Simulation summary

Within MACE-MPA-0 (machine-learned potential), VMoAs$_2$ [P$\bar{6}$m2, #187] is found to have a bulk modulus of 141 GPa.
Within LDA, sphalerite-type CdTe is found to have a bulk modulus of 49 GPa. As measured, it has a bulk modulus of 42 GPa (zincblende, powder, high-pressure XRD).
WSiC2 [P-4m2] was studied in SevenNet-0 (machine-learned potential), where its bulk modulus equals 238 GPa.
Within PET-OMat-S (machine-learned potential), TiV$_2$NbO$_8$ [Pm, #6] is found to have a bulk modulus of 102 GPa.
Within PET-OMAD-S (machine-learned potential), Ti$_6$CN$_5$ [C2/m, #12] is found to have a bulk modulus of 283 GPa.
VPtSi [F-43m] was studied in PET-OMat-S (machine-learned potential), where its bulk modulus equals 169 GPa.
Within GGA-PBE, MgZn2Se3 [Pmm2] is found to have a bulk modulus of 52 GPa.
2H-AlP was studied in GGA-PBEsol, where its bulk modulus equals 87 GPa. Measurements on AlP (F-43m) find a bulk modulus of 95 GPa.
GaVC2 [R3m] was studied in GGA-PBE, where its bulk modulus equals 162 GPa.
ordered Hf$_{0.8}$Zr$_{0.2}$O$_2$ [C2/m, #12] was studied in SevenNet-l3i5 (machine-learned potential), where its bulk modulus equals 248 GPa.
Within PET-OMat-S (machine-learned potential), Ag6InSn [P4/mmm] is found to have a bulk modulus of 74 GPa.
Within GFN1-xTB (tight binding), GaAl$_2$P$_3$ [I$\bar{4}$m2, #119] is found to have a bulk modulus of 67 GPa.